Q: What does PBEsol give for Pb2HfSnO6 in P4/m (-2.25% biaxial strain in the (001) plane)?
A: The length of lattice vector a is 5.588 Å, the unit-cell edge length c is 4.234 Å, the crystal density is 10.14 g/cc, the mean distance to the closest neighbouring atom is 2.156 Å, the minimum distance from O to its nearest neighbors is 2.012 Å and the largest O–ligand distance in the first coordination shell is 2.117 Å.

Task: estimate the PBEsol result for rhombohedral Li₃BiS₃ in R3c, rhombohedral (remark: without LO-TO splitting).
Answer: maximum zone-center phonon frequency (no LO-TO splitting) 435 cm⁻¹

Q: What does HSE06@PBE give for Na5LiS6 in Amm2?
A: The computed smallest direct gap is 2.801 eV.

Task: estimate the PBEsol result for PtNi2 in I4/mmm.
Answer: crystal density 14.31 g/cc, mean distance to the closest neighbouring atom 2.492 Å, length of lattice vector a 2.643 Å, unit-cell edge length c 10.38 Å and mean bond length between the Pt site and its 12 nearest neighbours 2.618 Å

Task: estimate the SevenNet-0 (machine-learned potential) result for PtSi in Fm-3m.
Answer: relative energy vs. the Pnma polymorph 269.6 meV/atom

Task: estimate the PBEsol result for cubic magnesium germanide (remark: doubtful: the gap is so narrow that the bands may be crossed or inverted).
Answer: computed energy band gap 0.1 eV
In experiments on Mg2Ge (Fm-3m), the band gap is 0.54 eV (antifluorite, 298 K).

Q: What does PBEsol give for orthorhombic Pd₂GaSb in Pmn2₁, orthorhombic?
A: The crystal density is 9.632 g/cc, the mean distance to the closest neighbouring atom is 2.571 Å, the length of lattice vector a is 3.735 Å, the b is 5.988 Å, the unit-cell edge length c is 6.235 Å and the average distance from the Pd site to its first coordination shell is 2.780 Å.

Q: What does PBE+D3(BJ) give for α-SnO in P4/nmm (+1.5% biaxial strain in the (001) plane)?
A: The computed energy band gap is 0.2 eV.
Experimentally, unstrained SnO (P4/nmm) has a band gap of 0.7 eV.

Q: What does PBEsol give for trigonal ordered In₀.₅Al₀.₅P₀.₅Sb₀.₅ in P3m1, trigonal (remark: doubtful: the gap is so narrow that the bands may be crossed or inverted)?
A: The computed smallest direct gap is 0.036 eV.

Q: What does PET-OMat-S (machine-learned potential) give for Cd5Se4Te in C2/m?
A: The average volume per atom is 25 Å^3/atom.

Task: estimate the PBE result for orthorhombic ordered CoSn₀.₅Si₀.₅ in Imm2, orthorhombic (-3% biaxial strain in the (100) plane, other dimensions held).
Answer: density of electronic states g(E) within roughly 0.4 eV on either side of the Fermi level 0.593 states/eV per atom and ⟨σ∥⟩ (tension positive) -12.72 GPa

Task: estimate the MACE-MPA-0 (machine-learned potential) result for orthorhombic Hf₃Ru₂CoAs₃ in Amm2, orthorhombic.
Answer: shear modulus (VRH average) 78.75 GPa and isotropic Young's modulus in the Voigt–Reuss–Hill (VRH) scheme 209.6 GPa

Task: estimate the LAK result for rhombohedral CoNi₂WO₆ in R3, rhombohedral (at 8 GPa).
Answer: computed energy band gap 0.0 eV

Task: estimate the PBEsol result for tetragonal ZrNi₄As₂ in P4₂/mnm, tetragonal (+2% biaxial strain in the (001) plane).
Answer: computed energy band gap 0.0 eV

Q: What does HSEsol give for cubic tin(IV) sulfide (SnS₂) in Fd3̄m, cubic (-1% uniaxial strain along [110])?
A: The computed smallest direct gap is 2.037 eV.
Experiment gives unstrained SnS2 (CdI2 type (C6), P-3m1) a smallest direct gap of 2.88 eV (direct transition, optical absorption).

Task: estimate the PBEsol result for rhombohedral Sc₂PbSnO₆ in R3, rhombohedral (remark: without LO-TO splitting).
Answer: maximum zone-center phonon frequency (no LO-TO splitting) 654 cm⁻¹

Task: estimate the PET-MAD-S 1.6 (machine-learned potential) result for trigonal AuCuGe₂ in P3̄m1, trigonal (+1% biaxial strain in the (10-10) plane).
Answer: average volume per atom 17 Å^3/atom

Task: estimate the vdW-DF-C09 result for MoAl5 in P6322 (+2% uniaxial strain along [0001]).
Answer: density of electronic states g(E) within roughly 0.4 eV on either side of the Fermi level 0.206 states/eV per atom

Q: What does PBE give for Nb2O5 in Pmmn (remark: doubtful: it includes the strain energy of another functional's geometry)?
A: The formation energy is -2.7 eV/atom.
In experiments on Nb2O5 (phase not stated), the formation enthalpy is -1905 kJ/mol (298 K).

Task: estimate the r2SCAN result for rhombohedral ordered Ga₀.₅Al₀.₅Sb in R3m, rhombohedral (remark: without LO-TO splitting).
Answer: maximum zone-center phonon frequency (no LO-TO splitting) 320 cm⁻¹

Q: What does LDA give for Mn2CoPd in P4/mmm?
A: The density of electronic states g(E) within roughly 0.2 eV on either side of the Fermi level is 0.745 states/eV per atom, the Fermi velocity averaged over the Fermi surface is 2.914 10⁵ m/s, the spin polarization ratio near the Fermi energy is 36.46 % and the maximum spin magnetic moment on a single atom is 3.237 μ_B.

Task: estimate the PBEsol result for Al2Re in P-3m1.
Answer: C44 37.01 GPa

Q: What does rev-vdW-DF2 give for Ge2TeSe in Pmc21 (-2.4% uniaxial strain along [100])?
A: The largest Te–ligand distance in the first coordination shell is 2.828 Å and the average transverse strain is 1.009 %.

Q: What does r2SCAN+rVV10 give for vacancy-ordered double perovskite cesium hexachloroplumbate(IV) (remark: doubtful: it includes the strain energy of another functional's geometry)?
A: The formation energy is -1.7 eV/atom.